Q: What does r²SCAN0 give for Al4NP2As [R3m] (on the lattice of Ga4NP2As)?
A: The calculated minimum direct energy gap is 1.528 eV.

Experimentally, unstrained YTaO4 (C2/c) has a band gap of 5.0 eV (transmittance).
Task: estimate the HSE06 result for M-yttrium tantalate (+1% axial strain in the [100] direction).
Answer: calculated minimum direct energy gap 5.931 eV, elastic strain energy 0.802 meV/atom and uniaxial stress (+ tensile, − compressive) 2.054 GPa

Q: What does DD-PBE0 give for rhombohedral ordered Sr<sub>0.5</sub>Ca<sub>0.5</sub>S [R-3m]?
A: The calculated minimum direct energy gap is 4.630 eV.

Task: estimate the SOGGA11-X result for trigonal Cd<sub>5</sub>HgTe<sub>6</sub> [P31m].
Answer: calculated minimum direct energy gap 2.848 eV

Q: What does WC give for Na2SrPbBr6 [R3] (on the lattice of Na2SrPbCl6)?
A: The calculated minimum direct energy gap is 3.787 eV.

Q: What does rSCAN give for monoclinic GaAlS<sub>2</sub>Se [Cm] (uniaxial [010] strain of +2.4%, laterally clamped)?
A: The calculated minimum direct energy gap is 2.430 eV.

In the lab, Sb2Se3 (Pnma) shows a smallest direct gap of 1.17 eV (orthorhombic, 298 K).
Q: What does rVV10 give for antimonselite (antimony(III) selenide)?
A: The calculated minimum direct energy gap is 0.758 eV.

Task: estimate the TASK result for monoclinic LaAlSeS [Pm] (-1.6% isotropic strain within the (001) plane).
Answer: calculated minimum direct energy gap 1.592 eV

Task: estimate the r2SCAN result for trigonal KGeO<sub>6</sub>I [P312] (+2.4% axial strain in the [1-100] direction).
Answer: calculated minimum direct energy gap 3.405 eV

Task: estimate the LDA result for Na2YBiTe4 [P2/m] (-2% biaxial strain in the (100) plane).
Answer: calculated minimum direct energy gap 1.332 eV

Task: estimate the evGW0@r²SCAN result for Ba3Hf2O7 [I4/mmm] (+1.5% biaxial strain in the (100) plane, other dimensions held).
Answer: calculated minimum direct energy gap 5.200 eV

Q: What does HSE06 give for trigonal GaAl<sub>3</sub>B<sub>2</sub>P<sub>6</sub> [P3m1]?
A: The calculated minimum direct energy gap is 1.649 eV.